DFT results

## Ir2RuSi6 (P-3m1), neutral silicon-site vacancy (next to 1 Ir, 3 Ru and 6 Si), 36-atom cell, from the pure elements
PET-MAD-S 1.6 (machine-learned potential) results
remark: doubtful: it relaxed to a cell whose proportions differ from the given one's by over 8%
defect formation energy: 1.2 eV

## TaSTe (I-4m2), (001) surface, 5.2 Å film
r²SCAN results
N(E) within ~0.2 eV of E_F: 0.447 states/eV per atom

## alpha-germanium, substitutional boron, 1 in 32
LDA results
N(E) within ~0.4 eV of E_F: 0.136 states/eV per atom

## HfTiSi2 (P21/m), (010) surface, 5.5 Å film
AM05 results
calculated electronic band gap: 0.0 eV

## rock-salt yttrium phosphide (Fm-3m)
r²SCAN results
remark: doubtful: the k-mesh, or the interpolation on it, may be too coarse
N(E) within ~0.4 eV of E_F: 0.073 states/eV per atom

## L1₁-ordered CuPt, (11-20) slab, 6.8 Å film
PBE results
average nearest-neighbour interatomic distance: 2.593 Å
z_max − z_min of the slab's atomic positions: 5.265 Å
minimum interatomic distance: 2.573 Å

## lithium sulfide (Immm), bromine on the sulfur site, under +3.6% of biaxial strain in the (110) plane, 1 in 8
PBEsol results
ΔE_sub: 1.7 eV

## AsBrSn2 (Pmn2_1), free-standing 2D crystal, 1 layer
HSE06 results
ionization potential (IP): 5.4 eV

## ordered WS1.5Se0.5 (P3m1)
HSE06@PBE results
calculated largest energy gap near the Fermi level: 1.321 eV
calculated E_gap (HOMO-LUMO): 1.321 eV

## barite-type ClKO4, (001) slab, 7.3 Å film
PBE+D3(BJ) results
ionization potential (IP): 7.5 eV

## CaISbSr (P4/mmm), (110) slab, 16.5 Å film
WC results
remark: doubtful: it includes the strain energy of another functional's geometry
surface energy σ: 0.3 J/m2

## L12 In3Y, (111) slab, 10.7 Å film
PET-OMAD-S (machine-learned potential) results
surface energy σ: 0.8 J/m2

## B4CoFe2Ni (Pm), manganese on the iron site (site 1 of 2), 1 in 8
PBE results
lattice constant a: 3.978 Å
lattice constant b: 2.982 Å
c lattice constant: 5.340 Å
⟨d_NN⟩ (dopant site, 7-fold coordination): 2.139 Å
ΔV_atom/V_atom: 0.394 %

## L10 iron platinum (P4/mmm)
PBE results
total magnetic moment per atom: 1.6 μB/atom
lab value: net moment = 1.7 μB/atom

## tantalum disulfide, free-standing 2D crystal
PBEsol results
E_vac − E_F: 6.0 eV

## GaAlS3 (C2/m), (100) surface, 7.6 Å film
r²SCAN results
ionization potential (IP): 6.5 eV

## cubic titanium hydride, (110) slab, 14.1 Å film
r²SCAN results
N(E) within ~0.2 eV of E_F: 0.508 states/eV per atom

## GeSiW (I4mm), (110) slab, 9.2 Å film
PBEsol results
E_vac − E_F: 4.4 eV

## AlBN2, sheet
PET-OMat-S (machine-learned potential) results
remark: doubtful: the cell and its end members may not have kept one structure
ΔE_mix vs. isostructural 2D BN and 2D AlN: 268.2 meV per atom

## zirconium germanate (P4/nbm), indium on the germanium site, 1 in 4
r²SCAN results
ΔE_sub: 2.6 eV

## FH4P (P6_3mc)
PBEsol results
lattice constant a: 5.745 Å
c lattice constant: 9.281 Å

## As3Hg2I (C2/c)
PBE results
minimum interatomic distance: 2.467 Å

## LuGaO3 (R3c)
PBE results
electron band mass: 0.37 m₀

## GeNiTi (Pnma), (100) slab, 12.3 Å film
PBE results
remark: doubtful: it includes the strain energy of another functional's geometry
surface energy σ: 2.3 J/m2

## pyrite palladium diselenide, (010) slab, 6.3 Å film
PBE results
E_vac − E_F: 5.0 eV
lab value: PdSe2 (puckered pentagonal layered, Pbca): work function = 4.88 eV (film, 20 layers, Kelvin probe force microscopy)

## ordered Hf0.5Zr0.5O2 (Pc)
PBE results
mean interatomic distance between zirconium and its 7 nearest neighbouring atoms: 2.170 Å

## Ge2Sn (P-3m1), neutral tin antisite on the germanium site (next to 4 Ge), 24-atom cell, Ge-rich
LDA results
defect formation energy: -0.2 eV

## ordered Hf0.5Ti0.5O2 (P2_1/m), (010) slab, 5.8 Å film
optB88-vdW results
remark: doubtful: it includes the strain energy of another functional's geometry
surface energy σ: 0.5 J/m2

## B2 nickel monoaluminide, (110) slab, 10.2 Å film
PBE results
N(E) within ~0.2 eV of E_F: 0.511 states/eV per atom

## ordered Zr0.75Ti1.25N (Amm2)
PBEsol results
volume per atom: 13 A^3/atom

## CuSe2Tl (I-42d), (110) slab, 6.2 Å film
PBEsol results
electron affinity χ: 4.7 eV

## AsGaIn4Sb4 (Imm2)
PBEsol results
formation energy from the elements: -0.1 eV per atom